Task: estimate the DFT-HSE06 result for tetragonal Y2Pt3PdGa4 (P-4m2, no. 115).
Answer: N(E) within ~0.4 eV of EF 0.453 states/eV per atom

Q: What does DFT (LDA) give for a neutral Zn-on-Mg antisite in orthorhombic Mg2HgZn2Te5 (Imm2, no. 44) (30-site supercell, all Δμ = 0 relative to the elemental phases) (remark: doubtful: it includes the strain energy of another functional's geometry)?
A: The E_f is 1.09 eV.

Q: What does DFT-PBEsol give for tetragonal Ca5Bi2O2 (P4/mmm, no. 123)?
A: The cell volume per atom is 23.6 Å³ per atom.

Q: What does DFT-HSE06 give for substitutional Si on the Al site (site 1 of 2) in triclinic Ta2Ru5Al3 (P-1, no. 2) (substituted fraction x = 1/9)?
A: The energy of substitution is -0.19 eV.

Q: What does r²SCAN+SOC give for the (010) surface of orthorhombic Ag2H2F5 (Immm, no. 71) (7.2 Å thin film)?
A: The calculated band gap is 0.00 eV.

Q: What does optB88-vdW give for the (100) surface of tetragonal HfMoN (P4/nmm, no. 129) (9.5 Å thin film)?
A: The vacuum work function is 3.84 eV.

Q: What does DFT-r2SCAN give for substitutional La on the Sr site in tetragonal Sr4GeS5 (I4, no. 79) (substituted fraction x = 1/16) (remark: doubtful: the cells may differ in a second way, such as a distortion that only some of them made, so their differences needn't come from the stated change)?
A: The a-axis length is 9.450 angstrom, the c lattice constant is 5.989 angstrom and the relative change in mean atomic volume is 0.412 %.

Task: estimate the DFT-r2SCAN result for a neutral missing Si atom (5-fold site) in tetragonal Ba2ZnGa4Si3 (P-4m2, no. 115) (periodic cell with 30 atoms).
Answer: average outward breathing displacement of the defect's nearest neighbours -0.043 angstrom and displacement d_max of the most displaced host atom 0.086 angstrom

Task: estimate the DFT-PBEsol result for In substituting for Sn in Mg3CdSn2O8 (C2/m) (1 in 4).
Answer: total magnetization of the cell 0.957 μ_B and maximum local spin moment 0.176 μ_B

Q: What does MACE-MPA-0 (machine-learned potential) give for tetragonal MnNi4Si6 (I-42m, no. 121)?
A: The compression modulus is 137 GPa.

Task: estimate the DFT-HSE06 result for the (0001) surface of rhombohedral Fe4CoGa2 (R-3m, no. 166) (11.6 Å thin film) (remark: doubtful: it includes the strain energy of another functional's geometry).
Answer: surface formation energy 2.34 J m⁻²

Task: estimate the GW (G₀W₀@r²SCAN) result for monoclinic Ag2Al2SO3 (C2, no. 5).
Answer: calculated band gap 2.23 eV

Q: What does DFT-PBEsol give for the (100) surface of orthorhombic IrGe (Pnma, no. 62) (5.6 Å thin film)?
A: The calculated band gap is 0.00 eV.
As measured, bulk IrGe (Pnma) has a band gap of 0 eV (a metal, no gap).

Q: What does DFT-HSE06 give for a (010)-cut slab of Fe2Zr3Si4 (~8 Å thick, indexed on the ordered crystal's axes) (remark: doubtful)?
A: The vacuum work function is 4.28 eV.

Task: estimate the DFT-PBEsol result for substitutional Ir on the Al site (site 2 of 3) in hexagonal MoAl5 (P6_322, no. 182) (substituted fraction x = 1/40).
Answer: N(E) within ~0.4 eV of EF 0.290 states/eV per atom

Task: estimate the DFT-PBEsol result for a neutral P-on-Al antisite (site 2 of 7) in monoclinic Al7P5As2 (Cm, no. 8) (42-site supercell, all Δμ = 0 relative to the elemental phases) (remark: doubtful).
Answer: E_f 2.66 eV

Q: What does HISS give for the (100) surface of tetragonal Cs2AuMnBr6 (I4/mmm, no. 139) (11.6 Å thin film)?
A: The calculated band gap is 1.73 eV.

Task: estimate the DFT-PBEsol result for the (001) surface of LiVSi2O6 clinopyroxene (C2/c, no. 15) (7.4 Å thin film).
Answer: magnetization M 0.20 μ_B/atom

Q: What does DFT-HSE06 give for the (100) surface of NaBeP (P4/nmm) (13.1 Å film)?
A: The ionization energy is 4.04 eV.

Task: estimate the DFT-r2SCAN result for monoclinic CsRbH2BrCl3 (C2, no. 5).
Answer: cell volume per atom 29.7 Å³ per atom

Task: estimate the DFT-r2SCAN result for Rb2AcOsO6 (Fm-3m).
Answer: N(E) within ~0.4 eV of EF 0.507 states/eV per atom

Q: What does BEEF-vdW give for cubic barium sulfide (BaS) (F-43m, no. 216)?
A: The cell volume per atom is 44.3 Å³ per atom.
In the lab, BaS (Fm-3m) shows a volume of 32.58 Å³/atom (diffraction).

Task: estimate the BEEF-vdW result for CrCo2Ga Heusler alloy.
Answer: N(E) within ~0.4 eV of EF 1.032 states/eV per atom, DOS spin polarization near EF 76.06 % and maximum local spin moment 1.614 μ_B

Task: estimate the r²SCAN+rVV10 result for 1T-hafnium ditelluride (P-3m1, no. 164).
Answer: a-axis length 3.973 angstrom and c lattice constant 6.764 angstrom
In the lab, it shows a = 3.951, c = 6.659 Å (CdI2 type).